Calculated properties

At the revPBE+D3(BJ) level, AlB₅Sb₆ (space group P6̄m2, no. 187) (remark: doubtful) shows an electronic density of states near the Fermi level (within about 0.4 eV) of 0.313 states/eV per atom.
At the PW91 level, La₅Sn₃ (space group P6₃/mcm, no. 193) shows an electronic density of states near the Fermi level (within about 0.4 eV) of 1.117 states/eV per atom.
At the AM05 level, HfRu₅N₆ (space group P6̄m2, no. 187) shows an electronic density of states near the Fermi level (within about 0.4 eV) of 0.476 states/eV per atom.
According to DFT (PBEsol), Nb3VO8 (space group Cmmm) (-3% uniaxial strain along [010], other dimensions held) (remark: not the ground state) has an electronic density of states near the Fermi level (within about 0.4 eV) of 0.482 states/eV per atom, a degree of spin polarisation around EF of 24.08 %, an E(ε) − E(0) of 16.16 meV per atom and an applied uniaxial stress (σ > 0 for tension) of -15.93 GPa.
According to DFT (PBEsol), ZrCrN₂ (space group P6̄, no. 174) (lattice fixed to that of ZrWN₂) has an electronic density of states near the Fermi level (within about 0.4 eV) of 0.503 states/eV per atom, a degree of spin polarisation around EF of 22.05 % and a highest spin moment of any atom of 1.583 Bohr magnetons.
At the PBE+D3(BJ) level, W2Re2Se7Te (space group P3m1) shows an electronic density of states near the Fermi level (within about 0.4 eV) of 0.477 states/eV per atom, a degree of spin polarisation around EF of 17.62 % and a highest spin moment of any atom of 0.394 Bohr magnetons.
According to r2SCAN+rVV10, TaVS5 (space group P2/m) (at 6 GPa) has an electronic density of states near the Fermi level (within about 0.4 eV) of 0.415 states/eV per atom.
At the DFT (PBEsol) level, NbMnP (space group Pnma, no. 62) shows an electronic density of states near the Fermi level (within about 0.4 eV) of 0.832 states/eV per atom, a degree of spin polarisation around EF of -39.33 % and a highest spin moment of any atom of 1.103 Bohr magnetons. In the lab, NbMnP (Pnma) shows an ordered moment of 1.2 μB (orthorhombic Pnma, for Mn, earlier magnetic structure determination).
At the DFT (PBE) level, Mn₃IrO (space group P4̄m2, no. 115) shows an electronic density of states near the Fermi level (within about 0.4 eV) of 0.638 states/eV per atom, a degree of spin polarisation around EF of -3.29 % and a highest spin moment of any atom of 3.567 Bohr magnetons.
According to DFT (LDA), HfZr₃Se₈ (space group Cmmm, no. 65) has an electronic density of states near the Fermi level (within about 0.4 eV) of 0.693 states/eV per atom.
At the RPBE level, SiSn (space group P3̄m1, no. 164) shows an electronic density of states near the Fermi level (within about 0.4 eV) of 0.148 states/eV per atom.
According to r2SCAN+rVV10, fcc elemental rhodium has an electronic density of states near the Fermi level (within about 0.4 eV) of 1.387 states/eV per atom.